Calculated properties

Within HSEsol, PbSb2O6 in No. 12 (on the lattice of PbV2O6) is found to have a softest optical mode frequency at q = 0 (negative if unstable) of 54.40 cm-1. Within r²SCAN, BeGaAlTe4 in No. 82 is found to have a V/N of 29.1 Å³ per atom. Within r2SCAN+rVV10, KrH2 in No. 136 is found to have an average electron effective mass of 0.76 mₑ. Ca2Cu in No. 139 was studied in SCAN, where its average electron speed at the Fermi level equals 4.416 10⁵ m/s. NbVIr2 in No. 123 was studied in optB88-vdW, where its average DOS within approximately ±0.2 eV of the Fermi level equals 0.891 states/eV per atom and its average electron speed at the Fermi level equals 4.189 10⁵ m/s. Within PBEsol, SnO2 in No. 82 (remark: without LO-TO splitting) is found to have a highest-frequency Γ mode without LO–TO splitting of 802 cm-1. Experiment gives SnO2 (rutile (cassiterite), P42/mnm) a highest zone-centre phonon of 773 cm⁻¹ (Raman). Within r2SCAN+D3(BJ)-ATM, RbAlBr5Cl in No. 1 is found to have a direction-averaged optical dielectric constant of 2.733 and a n_∞ (orientational average) of 1.653. Zr3MoSi2 in Cmmm was studied in PBEsol, where its bulk modulus B equals 150 GPa. CdSiO3 in No. 148 was studied in r2SCAN+rVV10, where its formation energy from the elements equals -2.28 eV atom⁻¹. Measurements on CdSiO3 (phase not stated) find a formation enthalpy of -1189 kJ/mol (298 K). Within PBEsol, Mg3Zn2Se5 in No. 119 (+2% uniaxial strain along [110]) is found to have a V/N of 24.7 Å³ per atom. Rb3BAs2 in No. 15 was studied in r²SCAN (remark: without LO-TO splitting), where its highest-frequency Γ mode without LO–TO splitting equals 992 cm-1. Within r²SCAN, Cu2HgBrCl2I in No. 1 (+1.6% biaxial strain in the (001) plane) (remark: without LO-TO splitting) is found to have a highest-frequency Γ mode without LO–TO splitting of 242 cm-1. Within SOGGA11, WSe3 in No. 221 (+0.8% biaxial strain in the (001) plane) (remark: doubtful: the k-mesh, or the interpolation on it, may be too coarse; without LO-TO splitting) is found to have a highest-frequency Γ mode without LO–TO splitting of 222 cm-1. Cu2CoSiSe4 in No. 121 was studied in PBEsol, where its density ρ equals 5.513 g/cm^3, its average nearest-neighbour interatomic distance equals 2.341 Å, its cell parameter a equals 5.415 Å, its c equals 10.89 Å and its mean distance d_avg of the 4 nearest atoms from the Si site equals 2.333 Å. As measured, Cu2CoSiSe4 (orthorhombic, Pmn21) has a density of 5.32 g/cm³ (calculated from X-ray cell). Within OFR2, ReIr5 in No. 65 (+1.5% biaxial strain in the (001) plane) is found to have a calculated bandgap of 0.00 eV. LuRuSn in No. 129 was studied in BEEF-vdW, where its V/N equals 22.5 Å³ per atom. Within rMS-RPBEl, K2CdGeSe4 in I-4 is found to have a formation energy from the elements of -0.79 eV atom⁻¹. Within PBEsol, Zr4ZnInN2 in No. 187 is found to have an elastic stiffness constant C33 of 223.7 GPa, an elastic stiffness constant C44 of 91.86 GPa, a ν (Hill average) of 0.250, a polycrystalline longitudinal sound velocity of 5.923 km/s, an aggregate shear-wave velocity V_S of 3.420 km/s and a Debye characteristic temperature from elastic data of 444.3 K. CsTlCuAgBr3Cl in P1 was studied in PBEsol, where its formation energy from the elements equals -0.89 eV atom⁻¹. Ca6ZrSe2S6 in No. 225 was studied in HSE06, where its calculated minimum direct band gap equals 3.072 eV. fluorite-type PtSn2 was studied in HSE12s+SOC (remark: without LO-TO splitting), where its highest-frequency Γ mode without LO–TO splitting equals 148 cm-1. Within PBEsol, LiCa4B3N6 in No. 229 (remark: without LO-TO splitting) is found to have a highest-frequency Γ mode without LO–TO splitting of 1734 cm-1. Within PBEsol, MgZnSe2 in No. 26 is found to have a bulk modulus B of 55 GPa. Within PET-OMat-S (machine-learned potential), ScInTe2 in No. 12 is found to have a V/N of 31.2 Å³ per atom. Within SCAN, L21 TiCu2Al (+3% uniaxial strain along [110], other dimensions held) is found to have a calculated bandgap of 0.00 eV. Within DSH, MgTi2O5 in No. 59 is found to have a calculated bandgap of 6.45 eV. When MgTi2O5 (pseudobrookite, Cmcm) is measured, the band gap is 3.4 eV. FeGa3 in No. 136 was studied in HSE06, where its V/N equals 15.5 Å³ per atom. Experiment gives it a volume of 16.07 Å³/atom (diffraction). Ga2AlN3 in No. 44 (+2% biaxial strain in the (001) plane, other dimensions held) was studied in HSE06, where its calculated minimum direct band gap equals 3.483 eV. Experimentally, Ga2AlN3 (alloy, P63mc) has a band gap of 4.09 eV (film, photoluminescence peak). SrTiPt2Ga in I-4m2 (-1% biaxial strain in the (001) plane) was studied in r²SCAN (remark: without LO-TO splitting), where its highest-frequency Γ mode without LO–TO splitting equals 249 cm-1. Within MACE-MPA-0 (machine-learned potential), Ti3MoIr2 in Cmmm (+1% biaxial strain in the (001) plane, other dimensions held) is found to have a softest optical mode frequency at q = 0 (negative if unstable) of 82.22 cm-1. Within LDA, Ge2Sn in No. 141 is found to have a calculated bandgap of 0.00 eV. Within r²SCAN, CsSnSb in R3m is found to have an average electron effective mass of 0.10 mₑ.